Measurements on ScAlO3 (Pnma) find a volume of 9.30 Å³/atom (diffraction). When ScAlO3 [R3c] is calculated with GGA-PBE, the cell volume per atom is 10 Å^3/atom.

When orthorhombic ordered Ga0.75In0.25N [Amm2] is calculated with MACE-MPA-0 (machine-learned potential), the cell volume per atom is 13 Å^3/atom.

We ran GGA-PBE on monoclinic ordered Zr0.5Ti0.5Si [P2_1/m] (under biaxial strain of -0.5% in the (010) plane) and found that its DOS near E_F (about ±0.2 eV) is 0.297 states/eV per atom, its energy difference ΔE with respect to the unstrained lattice is 0.710 meV per atom and its average of the two in-plane principal stresses (tension taken as positive) is -1.359 GPa.

We ran SevenNet-0 (machine-learned potential) on rhombohedral FeNiTi2O6 [R3] (under biaxial strain of -1% in the (0001) plane) and found that its cell volume per atom is 11 Å^3/atom.

When cubic V3Fe [Fm-3m] is calculated with SevenNet-0 (machine-learned potential), the cell volume per atom is 12 Å^3/atom.

We ran GGA-PBEsol on InGaAlAs3 [Imm2] and found that its mass per unit volume is 4.926 g/cm³, its average nearest-neighbor distance is 2.491 Å, its a is 4.101 Å, its lattice constant b is 4.108 Å, its c is 17.46 Å and its mean distance between the arsenic site and the 4 closest atoms is 2.517 Å.

In experiments on VRu (Pm-3m), the volume is 13.37 Å³/atom (diffraction). We ran GGA-PBEsol on CsCl-type VRu and found that its cell volume per atom is 13 Å^3/atom.

When monoclinic Na2ZnSiO4 [Pc] (+2.4% biaxial strain parallel to (001), zero out-of-plane strain) is calculated with HSE06@PBE, the calculated minimum direct band gap is 5.059 eV.

When hcp Cu [P6_3/mmc] (under biaxial strain of +3% in the (11-20) plane) is calculated with LDA, the DOS near E_F (about ±0.2 eV) is 0.312 states/eV per atom, the Fermi velocity averaged over the Fermi surface is 10.08 10⁵ m/s, the energy difference ΔE with respect to the unstrained lattice is 17.60 meV per atom and the average of the two in-plane principal stresses (tension taken as positive) is 8.447 GPa.

We ran LDA on Ga3AlP4 [Cm] and found that its mean distance between the phosphorus site and the 4 closest atoms is 2.342 Å.

We ran GGA-PBE on Zr2MoRh3 [R-3m] (-3% biaxial strain in the (0001) plane) and found that its DOS near E_F (about ±0.2 eV) is 0.816 states/eV per atom, its energy difference ΔE with respect to the unstrained lattice is 34.03 meV per atom and its average of the two in-plane principal stresses (tension taken as positive) is -11.26 GPa.

We ran GLLB-SC on InNbC2 [P63mc] and found that its m_e* is 0.47 m₀.

We ran MACE-MPA-0 (machine-learned potential) on C15 HfW2 [Fd-3m] and found that its lowest optical-branch frequency at the BZ center (negative for an imaginary mode) is 104.6 1/cm.

We ran SevenNet-l3i5 (machine-learned potential) on tetragonal In2SbAlN4 [I-4] and found that its lowest optical-branch frequency at the BZ center (negative for an imaginary mode) is 114.4 1/cm.

We ran GGA-PBEsol on CsO [Immm] (+1% uniaxial strain along [001]) and found that its maximum distance from Cs to its first-shell neighbors is 3.094 Å and its mean transverse normal strain is -0.249 %.

We ran GFN1-xTB (tight binding) on h-BN ([11-20]–[1-100] shear strain: +3.38%) and found that its energy difference ΔE with respect to the unstrained lattice is 9.882 meV per atom and its shear stress σ_s is 10.20 GPa.

When trigonal Co2Pd [P-3m1] is calculated with GGA-PBEsol, the cell volume per atom is 12 Å^3/atom.

When rhombohedral BiRu2AsO6 [R3] is calculated with MACE-MPA-0 (machine-learned potential) (remark: doubtful: it relaxed to a cell whose proportions differ from the given one's by over 8%), the elastic stiffness coefficient c44 is 37.38 GPa, the Poisson's ratio ν_H in the Hill approximation is 0.362, the isotropic aggregate V_P is 4.086 km/s, the transverse wave speed c_T in a polycrystalline solid is 1.902 km/s and the θ_D^el is 272.7 K.

When tetragonal ordered PbS0.5Se0.5 [P-4m2] is calculated with GGA-PBEsol, the mass per unit volume is 5.905 g/cm³, the average nearest-neighbor distance is 2.859 Å, the a is 4.722 Å, the c is 6.626 Å and the mean distance between the lead site and the 4 closest atoms is 2.885 Å.

We ran GGA-PBEsol on monoclinic NbSiCSn [Cm] and found that its cell volume per atom is 16 Å^3/atom.

We ran rVV10 on hexagonal CoTaSe2Te2 [P-6m2] and found that its formation energy from the elements is -0.4 eV atom⁻¹.

Experiment gives LiNbO3 (R-3c) a volume of 10.29 Å³/atom (diffraction). When paraelectric LiNbO3 is calculated with PET-OMAD-S (machine-learned potential), the cell volume per atom is 11 Å^3/atom.

When CoAg [P-6m2] is calculated with GGA-PBE, the magnetic moment is 0.9 μB/atom.

When trigonal SnSi5C4Ge2 [P3m1] (+2.4% axial strain in the [1-100] direction) is calculated with GGA-PBE, the DOS near E_F (about ±0.4 eV) is 0.156 states/eV per atom and the uniaxial stress (+ tensile, − compressive) is 3.808 GPa.